First-principles data

cubic RuZrBa$_2$O$_6$ (Fm$\bar{3}$m, No. 225) was studied in RPBE, where its cell volume per atom equals 14.4 Å³/atom.

trigonal Re$_2$SSe$_3$ (P$\bar{3}$m1, No. 164) was studied in PBE+D3(BJ), where its cell volume per atom equals 18.3 Å³/atom.

Within rev-vdW-DF2, trigonal Sc$_2$Ge$_2$Te$_5$ (P$\bar{3}$m1, No. 164) (P$\bar{3}$m1-ordered, unlike-pair fraction 43%) is found to have a cell volume per atom of 28.7 Å³/atom.

orthorhombic AuRbSe (Cmcm, No. 63) was studied in DFT (PBE), where its cell volume per atom equals 35.6 Å³/atom. As measured, AuRbSe (Cmcm) has a volume of 31.76 Å³/atom (diffraction).

Within MACE-MPA-0+D3(BJ) (machine-learned potential), wurtzite ZnO (P63mc) is found to have a cell volume per atom of 12.2 Å³/atom. In experiments on it, the volume is 11.90 Å³/atom (293 K, diffraction).

Within DFT (PBEsol), monoclinic ZnMnS$_2$ (Cm, No. 8) (biaxial ε$_∥$ = +1.5%, (010) plane) is found to have a cell volume per atom of 19.8 Å³/atom.

CdMgGa4O8 (F-43m) (-1% biaxial strain in the (001) plane) was studied in GFN1-xTB (tight binding), where its cell volume per atom equals 11.5 Å³/atom.

Within r2SCAN+D3(BJ), trigonal Ga$_2$PAs (P3m1, No. 156) (biaxial ε$_∥$ = -2%, (10$\bar{1}$0) plane) is found to have a cell volume per atom of 20.6 Å³/atom.

Within DFT (PBEsol), trigonal InAuTe$_2$ (P3m1, No. 156) is found to have a cell volume per atom of 32.7 Å³/atom.

Within DFT (PBEsol), hexagonal Ir$_6$TaBaSi$_4$ (P6/mmm, No. 191) is found to have a cell volume per atom of 16.1 Å³/atom.

Within PBE+U, orthorhombic HfCoAgF$_7$ (Cmcm, No. 63) is found to have a cell volume per atom of 14.0 Å³/atom.

orthorhombic PdPtNi$_2$ (Pmmm, No. 47) was studied in EAM (force field), where its cell volume per atom equals 12.8 Å³/atom.

Within DFT (PBEsol), monoclinic Ge$_2$SeTe (Cm, No. 8) (Cm-ordered, unlike-pair fraction 50%) is found to have a cell volume per atom of 23.9 Å³/atom.

Within DFT (PBE), monoclinic InSc$_2$YN$_4$ (P2/m, No. 10) (under uniaxial strain of +1% in the [001] direction) is found to have a cell volume per atom of 12.8 Å³/atom.

Within PET-MAD-S 1.6 (machine-learned potential), cubic In$_4$SbAs$_3$ (P$\bar{4}$3m, No. 215) is found to have a cell volume per atom of 30.0 Å³/atom.

tetragonal Li$_2$AuAsTe$_4$ (P$\bar{4}$2m, No. 111) (biaxial ε$_∥$ = -2.4%, (110) plane) was studied in SevenNet-0 (machine-learned potential), where its cell volume per atom equals 30.5 Å³/atom.

Within DFT (PBEsol), InScO3 (R3c) (at 5 GPa) is found to have a cell volume per atom of 11.9 Å³/atom.

rhombohedral Cu$_3$Ni (R$\bar{3}$m, No. 166) (biaxial ε$_∥$ = -2%, (0001) plane) was studied in DFT (PBEsol), where its cell volume per atom equals 10.8 Å³/atom.

Within Stillinger-Weber (force field), trigonal Cd$_3$HgS$_3$Se (P3m1, No. 156) is found to have a cell volume per atom of 25.6 Å³/atom.

tetragonal AlAg$_2$YH$_8$ (I$\bar{4}$, No. 82) was studied in DFT (PBEsol), where its cell volume per atom equals 9.8 Å³/atom.

Within PET-MAD-S 1.6 (machine-learned potential), tetragonal Li$_2$SiWO$_6$ (P4/m, No. 83) is found to have a cell volume per atom of 9.4 Å³/atom.

Ge3Sn (R3m) was studied in DFT (PBE), where its cell volume per atom equals 27.0 Å³/atom.

CsCl-type AlIr was studied in MACE-MPA-0 (machine-learned potential), where its cell volume per atom equals 13.6 Å³/atom.

Within AM05, hexagonal AlBaSi (P$\bar{6}$m2, No. 187) is found to have a cell volume per atom of 27.0 Å³/atom.